Simulation summary

mBEEF gives trigonal NiCu2 (P-3m1, no. 164) a near-Fermi-level density of states (DOS, window half-width ≈ 0.2 eV) of 0.577 states/eV per atom and an avg. Fermi velocity vF of 4.975 10⁵ m/s. HSE predicts that Zr2Hf2C3N (R-3m) has a calculated electronic band gap of 0.00 eV. HSE06+D3(BJ) predicts that orpiment (As2S3) (P21/c, no. 14) ([001] axis strained by -3.6%, remaining dimensions unchanged) has a calculated electronic band gap of 2.59 eV. As measured, unstrained As2S3 (monoclinic alpha (orpiment), P21/c) has a band gap of 2.7 eV (optical absorption). HSE predicts that tetragonal Co2PdFe4 (I4mm, no. 107) (under biaxial strain of -0.8% in the (110) plane) has a magnetic moment per atom of 2.29 μ_B/atom. SCAN+rVV10 gives Rh2Pt7 (Fmmm) (on the lattice of Co2Pt7) a near-Fermi-level density of states (DOS, window half-width ≈ 0.2 eV) of 1.665 states/eV per atom. HSE gives Ga2Al4N3As3 (Cm) a near-Fermi-level density of states (DOS, window half-width ≈ 0.4 eV) of 0.048 states/eV per atom. r²SCAN predicts that AlAg5Zn2 (I4/mmm) has an atomic volume of 16.2 Å³ per atom. GGA-PBEsol gives monoclinic CaTiGe2O7 (C2, no. 5) (under biaxial strain of +1% in the (001) plane) an atomic volume of 12.5 Å³ per atom. HSE predicts that monoclinic Cd2Zn4STe2Se3 (Cm, no. 8) has an atomic volume of 26.3 Å³ per atom. PET-MAD-S 1.6 (machine-learned potential) predicts that trigonal ZrTaGaC (P-3m1, no. 164) has an incompressibility of 159 GPa. GGA-PBEsol predicts that Ni3Pd3Ga2 (Pmmm) has a magnetic moment per atom of 0.17 μ_B/atom. GGA-PBEsol gives FeRhPdMn (I-4m2) an atomic volume of 13.2 Å³ per atom. GGA-PBEsol predicts that rhombohedral ordered Mg0.8Zn0.2S (R3m, no. 160) has a directionally averaged hole effective mass (harmonic mean) of 0.624 m_e. TASK predicts that trigonal SrMnTeO6 (P312, no. 149) has a directionally averaged hole effective mass (harmonic mean) of 2.870 m_e and a maximum spin magnetic moment on a single atom of 3.055 Bohr magnetons. SevenNet-l3i5 (machine-learned potential) predicts that HgBH5 (C2/c) (remark: without LO-TO splitting) has a highest phonon wavenumber at q = 0 (without LO–TO splitting) of 2154 cm⁻¹. GGA-PBEsol gives monoclinic Li3PSSe3 (Cm, no. 8) a calculated minimum direct energy gap of 2.074 eV. B3PW91 predicts that rutile SnO2 (P42/mnm, no. 136) has a calculated electronic band gap of 2.71 eV. Experiment gives it a band gap of 3.54 eV. r²SCAN predicts that Cu2CdGeSeS3 (Cm) (Cm order with 67% unlike pairs) has an atomic volume of 20.6 Å³ per atom. HSE predicts that monoclinic Co2NiCu (P21/m, no. 11) (under uniaxial strain of +1.5% in the [100] direction) (remark: doubtful: the run may have ended in a false, metastable or unconverged electronic or spin state) has a magnetic moment per atom of 1.18 μ_B/atom. PET-OMat-S (machine-learned potential) gives Mg2Hg6S5Se3 (P3m1) a Hill shear modulus of 16.28 GPa, a Hill-averaged Young's modulus of 43.77 GPa, an elastic constant C11 of 70.06 GPa, an elastic constant C12 of 39.34 GPa, an elastic constant C13 of 31.50 GPa and an elastic constant C33 of 76.26 GPa. GGA-PBEsol gives cubic TiFe4Ir (F-43m, no. 216) (remark: without LO-TO splitting) a highest phonon wavenumber at q = 0 (without LO–TO splitting) of 418 cm⁻¹. r²SCAN+rVV10 predicts that trigonal La2Ga2ZnCd (P-3m1, no. 164) has a near-Fermi-level density of states (DOS, window half-width ≈ 0.4 eV) of 0.649 states/eV per atom. rVV10 predicts that monoclinic C6H18SSi2 (C2/c, no. 15) (external pressure of 4 GPa) (remark: doubtful) has a directionally averaged hole effective mass (harmonic mean) of 3.277 m_e. GW (G0W0@r²SCAN) predicts that trigonal Pb5ZnS3Te3 (P3m1, no. 156) (keeping the Pb5CdS3Te3 lattice) has a threshold energy for strong absorption (10 per micrometer) of 1.730 eV, a reflectivity at 589 nm of 49.36 %, a real part of the complex refractive index at 589 nm of 5.393, an Im(ñ) at 589 nm of 1.316, a real part of the complex refractive index at 193 nm of 1.184 and an Im(ñ) at 193 nm of 1.798. DFT-LDA predicts that trigonal Pb5ZnSTe5 (P3m1, no. 156) (keeping the Hg5ZnSTe5 lattice) has a calculated electronic band gap of 0.00 eV. MACE-MPA-0 (machine-learned potential) predicts that tetragonal VRh6In (P4/mmm, no. 123) (remark: without LO-TO splitting) has a highest phonon wavenumber at q = 0 (without LO–TO splitting) of 212 cm⁻¹. r²SCAN+D3(BJ) predicts that trigonal TaWS2Te2 (P3m1, no. 156) has an a-axis lattice constant of 3.382 Å, a unit-cell parameter c of 26.65 Å, a density of 8.608 g cm⁻³ and an average nearest-neighbor distance of 2.579 Å. GGA-PBEsol predicts that monoclinic AgZnBi (C2/m, no. 12) has an atomic volume of 21.8 Å³ per atom. PBEsol+DMFT predicts that monoclinic NiWO4 (under uniaxial strain of +1.5% in the [010] direction) has a largest persistent d-electron local moment in the paramagnet of 1.853 Bohr magnetons and a max. instantaneous d moment of 1.897 Bohr magnetons. r²SCAN+D3(BJ) gives monoclinic NbPtS2Se2 (Pm, no. 6) (external pressure of 4 GPa) a near-Fermi-level density of states (DOS, window half-width ≈ 0.2 eV) of 0.433 states/eV per atom. r²SCAN predicts that orthorhombic ordered CdS0.5Te0.5 (Pmc21, no. 26) has a ΘD (elastic) of 181.1 K. r²SCAN predicts that cubic MgV2S4 (Fd-3m, no. 227) has a formation energy of -1.30 eV per atom.